{"compound": "zinc sulfide (ZnS)", "space_group": "R3m, #160", "system": "Ag_Zn (site 3 of 4), 1 out of 16", "method": "GGA-PBEsol", "remark": "doubtful: the moment doesn't fit the electron count, so bands are partly filled on this k-mesh", "net spin moment of the cell [μB]": 0.556, "largest spin moment on one atom [μB]": 0.102}
{"compound": "LiSbTe2(11-20) surface", "space_group": "P-3m1, #164", "system": "8.5-Å-thick slab", "method": "HSE06@PBE", "computed band gap [eV]": 0.98}
{"compound": "MoNbAs4(100) surface", "space_group": "C2/m, #12", "system": "16.8-Å-thick slab", "method": "GGA-PBEsol", "density of states within about 0.2 eV of the Fermi level [states/eV per atom]": 0.476}
{"compound": "SnPb2Se3", "space_group": "P-3m1, #164", "method": "RPBE", "remark": "doubtful: it includes the strain energy of another functional's geometry", "energy of formation [eV per atom]": -0.45}
{"compound": "CaBe2Ge2-type Ni2ThP2(100) surface", "system": "10.2-Å-thick slab", "method": "r²SCAN", "mean distance to the nearest neighbour [Å]": 2.376, "distance between the film's outermost nuclei [Å]": 8.756, "shortest distance between two atoms [Å]": 2.184}
{"compound": "HfZrO4", "space_group": "P21/m", "system": "(010) surface, 7.1 Å film", "method": "HSE06@PBE", "computed band gap [eV]": 5.58}
{"compound": "Ca3BN3(110) surface", "space_group": "P4/mmm, #123", "system": "7.6-Å-thick slab", "method": "LDA", "remark": "doubtful: it includes the strain energy of another functional's geometry", "surface energy [J/m²]": 0.79}
{"compound": "lithium gallium selenide (LiGaSe2)", "space_group": "R3m, #160", "system": "(11-20) slab, 6.1-Å-thick slab", "method": "GGA-PBE", "surface energy [J/m²]": 0.26}
{"compound": "MoRuNbTi", "space_group": "F-43m, #216", "system": "neutral Ti_Mo, 32 atoms per supercell, pure elements as reference", "method": "GGA-PBEsol", "defect formation energy [eV]": -0.74}
{"compound": "1T-tin diselenide", "space_group": "P-3m1, #164", "system": "In_Sn, 1 out of 9", "method": "PBE+D3(BJ)", "computed gap between filled and empty levels [eV]": 0.000}
{"compound": "sodium chromate (Na2CrO4)", "space_group": "Cmcm, #63", "system": "N_O (3-fold site), x_N = 12.5%", "method": "r²SCAN", "net spin moment of the cell [μB]": 1, "largest spin moment on one atom [μB]": 0.515}
{"compound": "Sc2F3Br3", "space_group": "R3, #146", "system": "2D slab, 5 ML", "method": "PBE+D3(BJ)", "computed smallest direct gap [eV]": 0.335}
{"compound": "L10 PdCu", "method": "PET-OMAD-S (machine-learned potential)", "volume [Å³ per atom]": 13.0, "measured": "PdCu (Pm-3m): volume = 13.34 Å³/atom (diffraction)"}
{"compound": "α-gallium oxide(0001) surface", "system": "9.0-Å-thick slab", "method": "BLYP", "ionization potential [eV]": 6.68}
{"compound": "ordered Si0.5Ge0.5", "space_group": "Iba2, #45", "method": "MS2", "remark": "doubtful: it includes the strain energy of another functional's geometry", "energy of formation [eV per atom]": 0.19}
{"compound": "Sb2Se3", "system": "neutral Sb vacancy (6-fold site) in a sheet, 30-atom cell", "method": "GGA-PBE", "work function [eV]": 5.26}